DFT results

compound & space group & case & method & V/N [Å3/atom] & experimental value \\
\hline
CsPb2F5 & I4/mmm & - & WC & 19.0 & - \\
LiCuIn2Te4 & I-4 & - & PET-OMat-S (machine-learned potential) & 32.4 & - \\
cesium azide (CsN3) & P4/mmm & - & MS1 & 23.8 & - \\
ZrMo2CN2 & Imm2 & - & r²SCAN & 11.1 & - \\
MgPbF6 & R-3 & - & r2SCAN+SOC & 13.7 & volume = 13.88 Å³/atom (diffraction) \\
NaYSSe & R3m & - & PET-OMat-S (machine-learned potential) & 24.4 & - \\
YZrIn & I4mm & - & r²SCAN & 25.6 & - \\
AgCu5 & P4/mmm & - & BEEF-vdW & 13.4 & - \\
Hf2Ni2GaSb & I-42d & - & SevenNet-l3i5 (machine-learned potential) & 18.3 & - \\
BaCa2S3 & Immm & - & GGA-PBEsol & 25.6 & - \\
Pd2CuZn6 & P-62m & - & MACE-MPA-0 (machine-learned potential) & 14.5 & - \\
orthorhombic tridymite (silica) & C222_1 & ε_[100] = +1.6%, uniaxial & r²SCAN & 15.2 & unstrained SiO2 (C2221): volume = 15.08 Å³/atom (diffraction) \\
RbLaHgBr6 & P312 & pressure: 1 GPa & SevenNet-0 (machine-learned potential) & 38.2 & - \\
Rb5NaSOTe & P4mm & - & HSE & 42.4 & - \\
Hg8SeTe7 & P-4m2 & - & BLYP+D3(BJ) & 33.5 & - \\
BaIn2Te2Se2 & C2 & - & LDA & 32.0 & - \\
Ag5Sn & R32 & (10-10) biaxial strain, ε = +1.2% & GGA-PBEsol & 17.8 & - \\
rock-salt CaO & Fm-3m & - & PET-OMat-S+D3(BJ) (machine-learned potential) & 13.8 & volume = 13.92 Å³/atom (298 K, diffraction) \\
ZrTa2Ru6In3 & Cmmm & - & N12 & 16.1 & - \\
YAlGe & P-62m & - & rSCAN & 20.3 & YAlGe (Cmcm): volume = 20.31 Å³/atom (diffraction) \\
Nb2Ge3 & I4/mmm & - & r²SCAN & 16.4 & - \\
Mg2LiInSe4 & Cm & - & HSE & 26.3 & - \\
In2Ga2P2SbAs & P2 & - & GGA-PBEsol & 25.4 & - \\
Mg5ZnTe6 & P-31m & +1% uniaxial strain along [0001] & r²SCAN & 26.1 & - \\